Calculated properties

V2In (space group I4/mmm), -1% biaxial strain in the (001) plane
functional: N12
lowest optical phonon at the zone centre (negative if imaginary): 153.0 cm⁻¹

GaCuRhTi (space group #216)
functional: BEEF-vdW
density of states within about 0.2 eV of the Fermi level: 0.862 states/eV per atom
mean Fermi velocity: 2.652 10⁵ m/s
shear modulus (Hill average): 33.90 GPa
Young's modulus (Hill average): 94.71 GPa
elastic constant C11: 165.8 GPa
elastic constant C12: 146.4 GPa

HfGe (space group Fm-3m)
functional: PET-OMAD-S (machine-learned potential)
formation energy: -0.68 eV per atom

RbK3Cl4F4 (space group #38)
functional: HSE03
remark: doubtful
hole mass (harmonic mean over directions): 3.484 m_e

1T-HfSe2 (space group P-3m1), -1.5% uniaxial strain along [11-20]
functional: r²SCAN+D3(BJ)
energy relative to the unstrained cell: 2.267 meV/atom
uniaxial stress, positive in tension: -1.890 GPa

Ga5N3O3 (space group #25)
functional: MACE-MPA-0 (machine-learned potential)
elastic Debye temperature: 406.1 K

GaAu (space group #62)
functional: DFT-r2SCAN
density: 12.48 g/cm³
mean distance to the nearest neighbour: 2.601 Å
lattice constant a: 6.087 Å
lattice constant b: 3.663 Å
lattice constant c: 6.364 Å
mean distance from the Ga site to its 8 nearest neighbours: 2.754 Å
experimental value: a = 6.267, b = 3.421, c = 6.397 Å (diffraction, on the paper's own axes)

PdTiZr (space group #129), biaxially strained by -1.6% in the (001) plane
functional: rSCAN
theoretical band gap: 0.00 eV

IrSb (space group P63/mmc)
functional: DFT (LDA)
density of states within about 0.2 eV of the Fermi level: 0.465 states/eV per atom
mean Fermi velocity: 7.849 10⁵ m/s

CdZr2Mg2 (space group #139)
functional: DFT-HSE06
remark: without LO-TO splitting
highest zone-center phonon: 252 cm⁻¹

Rh2Ti2AsP (space group #115)
functional: DFT-HSE06
theoretical band gap: 1.63 eV

MgCd2Te3 (space group Cmc21)
functional: WC
formation energy: -0.48 eV per atom

ordered Mg2Ge0.5Sn0.5 (space group #166)
functional: DFT (LDA)
formation energy: -0.26 eV per atom

VGaBa2O6 (space group #225)
functional: mBJ
theoretical band gap: 2.16 eV

PdPtHfAl (space group #216)
functional: DFT-PBEsol
formation energy: -0.95 eV per atom

ordered Sn0.5Si0.5Pb3 (space group #156)
functional: DFT-HSE06
density of states within about 0.2 eV of the Fermi level: 0.229 states/eV per atom
shear modulus (Hill average): 14.02 GPa
Young's modulus (Hill average): 36.99 GPa
elastic constant C11: 52.81 GPa
elastic constant C12: 27.32 GPa
elastic constant C13: 20.79 GPa